{"formula": "modderite (CoAs)", "xc": "PW91", "magnetic moment [Bohr magnetons per atom]": 0.1}
{"formula": "Pt2Cu3", "sg": "R-3m, #166", "xc": "MEAM (force field)", "bulk elastic modulus [GPa]": 190}
{"formula": "CsPbI3", "sg": "Amm2, #38", "xc": "PBE", "remark": "doubtful", "mean atomic volume [Å³ per atom]": 51, "expt.": "CsPbI3 (Pnma): volume 47.46 Å³/atom (295 K, diffraction)"}
{"formula": "ZnGeN2", "sg": "R3m", "case": "+0.75% shear strain between [11-20] and [1-100]", "xc": "PBE", "lowest optical phonon frequency at Γ (imaginary shown as negative) [cm-1]": 120.3}
{"formula": "PtCuAl", "sg": "F-43m", "xc": "r²SCAN", "DOS within ~0.2 eV of EF [states/eV per atom]": 0.390, "average Fermi velocity [10⁵ m/s]": 9.316}
{"formula": "NbP", "sg": "P-6m2, #187", "xc": "optB88-vdW", "DOS within ~0.2 eV of EF [states/eV per atom]": 0.296, "VRH shear modulus G [GPa]": 108.9, "Young's modulus (Voigt–Reuss–Hill average) [GPa]": 271.9, "c11 [GPa]": 256.2, "c12 [GPa]": 111.2, "c13 [GPa]": 135.9}
{"formula": "CaAgGe", "sg": "P-62m", "case": "+0.5% biaxial strain in the (0001) plane", "xc": "r²SCAN", "lattice constant a [Å]": 7.114, "c-axis lattice parameter [Å]": 4.428, "density [g/cm^3]": 5.661, "mean nearest-neighbor separation [Å]": 2.861, "minimum first-shell distance around Ag [Å]": 2.763, "longest Ag bond length in the first coordination shell [Å]": 3.449}
{"formula": "Sr2ZrRuO6", "sg": "I4/m, #87", "xc": "PBEsol", "lattice constant a [Å]": 5.636, "c-axis lattice parameter [Å]": 8.075, "density [g/cm^3]": 6.002, "mean nearest-neighbor separation [Å]": 2.111, "minimum first-shell distance around Zr [Å]": 2.064, "longest Zr bond length in the first coordination shell [Å]": 2.066}